- 3R-copper indium oxide: HSEsol computed smallest direct gap 2.72 eV
- defect chalcopyrite zinc gallium selenide: PBE0 computed smallest direct gap 3.13 eV [measured: band gap 2.2 eV (defect chalcopyrite, 298 K, approximate)]
- orthorhombic Na$_{2}$W$_{2}$O$_{7}$ (sodium ditungstate) (Cmce, #64): HSE06 computed smallest direct gap 5.55 eV
- alamosite (lead metasilicate): HSE06 computed smallest direct gap 4.36 eV
- monoclinic CsInTe$_{2}$ (C2/c, #15): HSE06+D3 (remark: it relaxed far from the starting structure) computed smallest direct gap 2.39 eV
- tetragonal barium molybdate, r2SCAN-optimized structure: QSGW computed smallest direct gap 7.74 eV [measured: optical gap 4.5 eV (scheelite, powder, ball-milled 5 h at 500 rpm, crystallite size 24 nm, UV-Vis absorption)]
- CaZnOS (P63mc), on the r2SCAN structure: LC-ωPBE computed smallest direct gap 9.03 eV [measured: band gap 4.27 eV (powder, diffuse reflectance)]
- β-germanium nitride (P6$_{3}$/m, #176): revPBE+D3 computed smallest direct gap 2.08 eV
- BaMnO3 (P63mc): HSE06+D3 computed smallest direct gap 4.01 eV
- monoclinic LaSbS$_{2}$Br$_{2}$ (P2$_{1}$/c, #14), cell and ions relaxed in r2SCAN+rVV10: CAM-B3LYP computed smallest direct gap 5.78 eV
- BaCrO4 (Pnma), on the r2SCAN structure: r²SCANh computed smallest direct gap 4.11 eV [measured: band gap 2.63 eV]
- Ag3PO4 (P-43n): optB86b-vdW computed smallest direct gap 0.28 eV
- columbite calcium metaniobate: LDA computed smallest direct gap 3.76 eV
- 1T-zirconium disulfide (P$\bar{3}$m1, #164), cell and ions relaxed in r2SCAN+rVV10: LC-ωPBE computed smallest direct gap 7.17 eV
- hexagonal K$_{3}$SmGa$_{3}$B$_{12}$S$_{12}$I (P6$_{3}$22, #182): LDA (remark: 4f levels left out) computed smallest direct gap 2.51 eV [measured: optical gap 2.35 eV (diffuse reflectance)]
- orthorhombic LiGaSe$_{2}$ (lithium gallium selenide) (Pna2$_{1}$, #33): revPBE computed smallest direct gap 2.06 eV [measured: band gap 3.57 eV]
- 2H-tungsten diselenide: vdW-DF-cx computed smallest direct gap 1.57 eV [measured: smallest direct gap 1.78 eV (2H, single crystal, 117 K, A exciton series limit, n = 2 to 5, thickness above 200 nm, exciton absorption series)]
- thio-LISICON Li$_{4}$GeS$_{4}$, r2SCAN-optimized structure: G₀W₀@HSE06 computed smallest direct gap 4.83 eV [measured: band gap 4.13 eV (orthorhombic)]
- B1 rubidium fluoride: r²SCAN+D3 computed smallest direct gap 6.56 eV [measured: band gap 10.3 eV (rock salt, mostly low-temperature values)]
- InSb2S4Cl (C2/m): B3LYP computed smallest direct gap 2.64 eV [measured: band gap 1.8 eV (UV-vis diffuse reflectance)]
- α-BaZn2As2 (Pnma), on the r2SCAN structure: QSGW computed smallest direct gap 1.15 eV
- orthorhombic BaSn$_{2}$S$_{5}$ (Pccn, #56): PBE computed smallest direct gap 1.59 eV
- orthorhombic KH$_{3}$Se$_{2}$O$_{6}$ (potassium trihydrogen selenite) (Pbcn, #60), cell and ions relaxed in r2SCAN+rVV10: G₀W₀@r²SCAN computed smallest direct gap 7.62 eV [measured: optical gap 4.9 eV (single crystal, 298 K, approximate value, optical absorption edge)]
- orthorhombic PbVO$_{3}$Cl (Pnma, #62), cell and ions relaxed in r2SCAN+rVV10: CAM-B3LYP computed smallest direct gap 6.24 eV [measured: band gap 2.25 eV (powder, diffuse reflectance)]
- monazite-type lanthanum vanadate: r2SCAN computed smallest direct gap 3.97 eV
- K2Hg3Sn2S8 (Aea2), on the r2SCAN+rVV10 structure: DD-r²SCANH with spin-orbit coupling computed smallest direct gap 3.45 eV
- Pb3BiV3O12 (Cc), on the r2SCAN structure: DD-RSH-CAM with spin-orbit coupling computed smallest direct gap 4.58 eV
- Rb5Li6B11O22 (C2): PBEsol computed smallest direct gap 4.55 eV
- monoclinic ZrSe$_{3}$ (zirconium triselenide) (P2$_{1}$/m, #11): HSE06+D3 computed smallest direct gap 1.08 eV
- orthorhombic GdScS$_{3}$ (Pnma, #62), r2SCAN-optimized structure: PBE0 computed smallest direct gap 3.60 eV [measured: band gap 2.1 eV (optical band gap)]
- monoclinic CsBa$_{2}$SnS$_{4}$Cl (P2$_{1}$/c, #14): revPBE computed smallest direct gap 2.54 eV
- orthorhombic Ba$_{2}$BiInSe$_{5}$ (Cmc2$_{1}$, #36), cell and ions relaxed in r2SCAN+rVV10: mBJ computed smallest direct gap 1.95 eV